{"formula": "β-Si3N4(0001) terminated with 6.0 NH2 and 6.0 NH groups per nm²", "case": "reaction N-SiH3* + NH2 → N-SiH2* + NH3 (hydrogen abstraction by a radical; following N-H* + SiH3(NiPr2) → N-SiH3* + HNiPr2; the grafted Si is bonded to one NH of the surface), 1.50 nm² cell", "xc": "transition-state theory on rev-vdW-DF2//r2SCAN+rVV10", "remark": "not checked against measurements", "log10 of the reaction rate per free site (s⁻¹) from the gas phase at 1 Torr and 300 °C": 5.0, "log10 of the reaction rate per free site (s⁻¹) from the gas phase at 1 Torr and 400 °C": 4.8}
{"formula": "pair of neutral Si and Xe atoms in vacuum", "case": "lowest electronic state found, relative to the separate atoms", "xc": "scalar-relativistic CCSD(T)", "remark": "not checked against measurements", "interatomic potential at 0.45 Å [eV]": 1882.3, "interatomic potential at 0.5 Å [eV]": 1409.1, "interatomic potential at 0.6 Å [eV]": 847.2, "interatomic potential at 0.7 Å [eV]": 519.0, "interatomic potential at 0.8 Å [eV]": 325.5, "interatomic potential at 0.9 Å [eV]": 214.0}
{"formula": "Al2O3 on Ga-terminated GaAs(001)", "case": "Al atom (bonded to 4 O at 1.75 to 1.81 Å; 1.0 Å into the amorphous Al2O3 from the interface) in a stack", "xc": "r2SCAN ΔSCF on HSE06 geometries", "remark": "atoms' shifts narrowly missed their lab check; one small model of the interface; the frozen core made Al's shifts 12% off in test molecules", "Al 2p core-level shift with respect to the mean binding energy in the a-Al2O3 interior [eV]": -0.51}
{"formula": "surface decomposition of HCN* to CH* + N* on the Al termination of θ-CuAl2(001)", "xc": "harmonic transition-state theory on optB88-vdW//rev-vdW-DF2", "remark": "the same calculation in rev-vdW-DF2 missed its lab check on barriers; the surface itself rearranges", "log10 of the forward rate coefficient in s⁻¹ at 200 °C": 3.5, "log10 of the forward rate coefficient in s⁻¹ at 300 °C": 5.2, "log10 of the forward rate coefficient in s⁻¹ at 400 °C": 6.4}
{"formula": "PtCu3", "sg": "Pm-3m", "xc": "DFT (r2SCAN)", "remark": "not checked against measurements", "relative Fermi surface area of closed hole-like pockets [%]": 98, "closed electron pocket share of the Fermi surface area [%]": 2}
{"formula": "Al0.25Ga0.75N(0001)–Al2O3 interface structure", "case": "O atom (bonded to 2 Al at 1.69 to 1.73 Å with an angle of 120°; 3.4 Å from the defect's centre; 4.9 Å into the amorphous Al2O3 from the interface at the Ga face (0001) of Al0.25Ga0.75N) at an O vacancy (charge 0; 3.9 Å into the amorphous Al2O3 from the interface at the N face (000-1) of Al0.25Ga0.75N) in a stack", "xc": "HSE06 ΔSCF", "remark": "atoms' shifts narrowly missed their lab check; one small model of the interface; the glass has partly ordered", "O 1s binding energy shift with respect to the same atom without the defect [eV]": -0.04}
{"formula": "o-RuScSi", "case": "(011) top surface, current along [100], single crystal with fully diffuse surfaces", "xc": "r2SCAN + a Boltzmann size-effect model", "remark": "not checked against measurements; its bulk resistivity comes from a calculation that missed its lab check", "electrical resistivity at T = 295 K for a square cross-section interconnect line with 5 nm width [μΩ·cm]": 187, "electrical resistivity at T = 295 K for a square cross-section interconnect line with 10 nm width [μΩ·cm]": 158, "electrical resistivity at T = 295 K for a square cross-section interconnect line with 20 nm width [μΩ·cm]": 145}
{"formula": "MoBr4 on Si-terminated Mo3Si(110)", "xc": "r2SCAN+rVV10//rev-vdW-DF2", "remark": "the same calculation in rev-vdW-DF2 missed its lab check on binding energies", "ΔG_ads (harmonic approximation, 200 °C, 10 Pa) [eV]": -1.84, "ΔG_ads (harmonic approximation, 300 °C, 10 Pa) [eV]": -1.54, "ΔG_ads (harmonic approximation, 400 °C, 10 Pa) [eV]": -1.25}
{"formula": "atomic H adsorbed on Al/Ni-terminated NiAl(110) precovered with 1.8 Ni(Cp) per nm²", "case": "1.64 nm² cell", "xc": "RPBE//rev-vdW-DF2", "remark": "the same calculation in rev-vdW-DF2 missed its lab check on clean surfaces; the clean surface's cell may differ in width", "coverage-induced change in adsorption energy from the clean surface (positive if weaker) [eV]": -0.07}
{"formula": "m-hafnium(IV) oxide", "case": "interstitial Ru atom, net spin 2 μB at charge +4 and 1 μB at charge +3", "xc": "hybrid DFT (HSE06)", "remark": "an unsure charge correction; such energies were too low in their lab check", "photon energy of vertical emission on electron capture at charge +4, if radiative [eV]": 3.81, "E_opt (vertical), electron photoionization to the conduction band from charge +3 [eV]": 5.69}
{"formula": "the aqueous conversion of [Sc(OH)(H2O)5]²⁺ (octahedral, singlet) to [Sc(OH)(H2O)6]²⁺ (pentagonal bipyramidal, singlet)", "case": "balanced by liquid water", "xc": "ωB97M-V/SMD//B3LYP-D4 with 12 explicit outer waters and a learned potential's vibrations", "remark": "not checked against measurements; unsure by about 10 kJ/mol", "standard Gibbs energy difference (products − reactants) at 25 °C [kJ mol⁻¹]": 14.0}
{"formula": "Ce-substituted Pca2₁ Hf0.5Zr0.5O2, 6.25% of cation sites", "case": "(111) film at +2% biaxial strain, one quasi-random Hf15Zr15Ce2O64 cell, uniform polarization reversal through the tetragonal structure", "xc": "HSE06 on r2SCAN+rVV10 geometries", "remark": "the tetragonal structure is distorted", "calculated energy band gap (at the transition state) [eV]": 4.01}
{"formula": "SiF2N(CH3)2(ads) → N(CH3)2(ads) + SiF2(ads) on TaSi2(10-12) with Si termination", "xc": "harmonic transition-state theory on rev-vdW-DF2", "remark": "this method missed its lab check on barriers", "log10 of the forward rate coefficient in s⁻¹ at 200 °C": 5.6, "log10 of the forward rate coefficient in s⁻¹ at 300 °C": 7.0, "log10 of the forward rate coefficient in s⁻¹ at 400 °C": 8.0, "300 °C reverse rate constant per site at unit coverages, log10(k/s⁻¹)": 10.7}
{"formula": "interstitial-type O defect near the boundary of non-crystalline Al2O3 on non-crystalline InGa3Zn2O8", "case": "1.6 Å into the amorphous InGa3Zn2O8 from interface 2, bonded to 1 O at charge +2, bonded to 2 Ga + 1 Zn at charge -2", "xc": "hybrid DFT (HSE06)", "remark": "one site in one model", "spin-only total magnetic moment of the supercell, charge state -1 [μ_B]": 1, "shortest bond length of the O atom, to Zn, charge state -1 [Å]": 1.995, "IAO atomic charge of O for the defect in charge state -1 [e]": -0.66, "largest local magnetic moment by Hirshfeld analysis, on O, charge state -1 [μ_B]": 0.73}
{"formula": "lead metastannate (PbSnO3)", "sg": "R3c", "xc": "HSE06 on r2SCAN+rVV10 geometries", "calculated energy band gap [eV]": 2.86, "measured": "PbSnO3 (Fd-3m): band gap 2.8 eV (powder, UV-vis diffuse reflectance)"}
{"formula": "α-quartz silicon(IV) oxide", "sg": "P3221", "case": "native O interstitial complexed with an interstitial H atom, charge -1, atom: O with 1 H at 0.96 Å and 1 Si at 1.68 Å, part of the defect", "xc": "PBEsol ΔSCF on r2SCAN geometries", "remark": "such values missed their lab check", "ΔBE(O 1s) vs. defect-free bulk [eV]": -2.06}
{"formula": "AlZr", "sg": "Cmcm", "case": "substitutional Cl (Cl_Zr) in the off-centre configuration", "xc": "DFT (r2SCAN)", "relaxation volume V_rel calculated with a supercell of 192 lattice sites [Å^3]": 1.6, "distance from the point-defect atom to the closest aluminum atom [Å]": 2.60, "off-centre displacement of the Cl defect atom from its site [Å]": 1.09}
{"formula": "monoclinic zirconium(IV) oxide", "sg": "P21/c", "case": "substitutional Ag impurity at the Zr site", "xc": "DFT (r2SCAN)", "remark": "the spin is unsure", "local magnetic moment on the Ag atom in charge state -2, within its PAW sphere [μ_B]": 0.47}
{"formula": "Si(100)-(2×1), with one F on each dimer atom", "case": "etch step (*Si)2(*SiF)Si• + CHF3(g) → (*Si)2(*SiF)SiF + CHF2(g) (the dangling bond taking F from CHF3), 1.18 nm² cell", "xc": "r2SCAN+rVV10", "remark": "not checked against measurements", "E_ads before reaction (negative = bound) [eV]": -0.33, "energy change of reaction, separated reactants to products after desorption [eV]": -0.28, "final-state energy before desorption, relative to the separated reactants [eV]": -0.62, "E_des of the gaseous product [eV]": 0.34}
{"formula": "amorphous InGaZnO4", "case": "O atom (neighbours Ga at 1.86 Å (which has 5 O), Ga at 1.88 Å (5 O), Zn at 1.89 Å (4 O); 2.9 Å from the defect) at an O vacancy holding one H (charge -1; as H on metal; the missing O was bonded to 1 In, 2 Ga and 1 Zn; nearest metals Zn at 1.8 Å, Ga at 2.2 Å, Ga at 2.4 Å, In at 2.5 Å and Ga at 2.9 Å)", "xc": "DFT (r2SCAN)", "remark": "not checked against measurements; a learned potential made the glass; it may ionize in a larger cell; metals trap two of the electrons, and in HSE06 such forms are almost never as stable as charge +1; includes a lasting rearrangement of the glass; without the cell's charged background, about 0.2 eV higher per unit of positive charge; with the core hole its sign may differ", "O 1s binding energy shift in the initial-state approximation, relative to the O mean in the pristine film [eV]": -0.51, "initial-state O 1s core-level shift (CLS) from the same atom's binding energy in the pristine structure [eV]": -0.68}
{"formula": "gas-phase reaction Rh(iPr-amd)(cod) + NH3 → Rh(NH2)(cod) + HiPr-amd", "case": "cod: 1,5-cyclooctadiene, iPr-amd: N,N'-diisopropylacetamidinato", "xc": "ωB97M-V//PBE0-D3(BJ)", "remark": "not checked against measurements; the saddle lies below the separated products; the barrier from the reactants' complex may be much higher", "H_TS − ΣH(separated reactants) at 298 K, one step [kJ mol⁻¹]": 10.9, "ΔG^‡ at 298 K, 1 bar for one step, referenced to isolated reactants [kJ mol⁻¹]": 61, "ΔG^‡ at 500 K, 1 bar for one step, referenced to isolated reactants [kJ mol⁻¹]": 95, "ΔG^‡ at 700 K, 1 bar for one step, referenced to isolated reactants [kJ mol⁻¹]": 128}
{"formula": "gaseous CCl2I⁻", "case": "singlet, anion of: dichloroiodomethyl radical", "xc": "ωB97X-D3(BJ)", "zero-point energy [eV]": 0.139}
{"formula": "the reaction MoO2(C2H4)Cl* → MoO2Cl* + C2H4* on Mo(110)", "xc": "harmonic transition-state theory on rev-vdW-DF2", "remark": "this method missed its lab check on barriers", "log10 of the forward rate coefficient in s⁻¹ at 200 °C": 4.5, "log10 of the forward rate coefficient in s⁻¹ at 300 °C": 6.1, "log10 of the forward rate coefficient in s⁻¹ at 400 °C": 7.2, "300 °C reverse rate constant per site at unit coverages, log10(k/s⁻¹)": 3.8}
{"formula": "free-standing monolayer 1T-PtS2 with one S vacancy in the upper face", "case": "in a periodic sheet of 47 atoms", "xc": "HSE06+rVV10 on r2SCAN+rVV10 geometries", "highest filled level relative to the vacuum (upper face) [eV]": -6.51, "lowest empty level relative to the vacuum (upper face) [eV]": -4.86}